[PET-OMat-S (machine-learned potential)] Ir₂NiCuAl₆ (space group Amm2): volume = 13.9 Å^3/atom
[r²SCAN] Ba₆Bi₃Se₂ (space group I4/mmm): volume = 46.8 Å^3/atom
[PET-OMAD-S (machine-learned potential)] NiCu₅ (space group Cmmm), at p = 5 GPa: volume = 10.8 Å^3/atom
[SG4] Y₂SnN (space group P6₃/mmc): volume = 20.2 Å^3/atom
[AM05] Ni2In-type SrH₂: volume = 13.8 Å^3/atom [observed: SrH2 (Pnma): volume = 14.93 Å³/atom (293 K, diffraction)]
[PET-MAD-S 1.6+D3(BJ) (machine-learned potential)] La2STeH2 (space group P-3m1), +1% uniaxial strain along [1-100]: volume = 20.3 Å^3/atom
[GGA-PBEsol] PdAuSn6 (space group R-3): volume = 24.3 Å^3/atom
[HSE06+D3] C₁₆H₄Br₄N₄ (space group P1̄), (100)-plane biaxial strain: +3.6%: volume = 14.8 Å^3/atom
[GGA-PBEsol] Lu₂AsBi (space group P4/nmm): volume = 28.6 Å^3/atom
[r²SCAN] AgCuTeO₄ (space group I4̄): volume = 15.0 Å^3/atom
[PET-OMat-S (machine-learned potential)] Pd₂Cu₁₃ (space group P1̄): volume = 12.3 Å^3/atom
[r²SCAN] zincblende VS: volume = 19.5 Å^3/atom [observed: VS (P63/mmc): volume = 14.21 Å³/atom (diffraction)]
[GGA-PBEsol] La₃FeGaS₇ (space group P6₃), treated as non-magnetic: volume = 21.3 Å^3/atom [observed: La3FeGaS7 (P63): volume = 22.52 Å³/atom (173 K, diffraction)]
[GGA-PBEsol] Sr₅N₂SeS (space group Cm): volume = 25.2 Å^3/atom
[r²SCAN] Ag₂CdGeSe₃Te (space group Cm), -1% uniaxial deformation along [100]: volume = 27.7 Å^3/atom
[PET-OMAD-S (machine-learned potential)] ordered Sr₅N₂Se₀.₅S₁.₅ (space group P1): volume = 24.8 Å^3/atom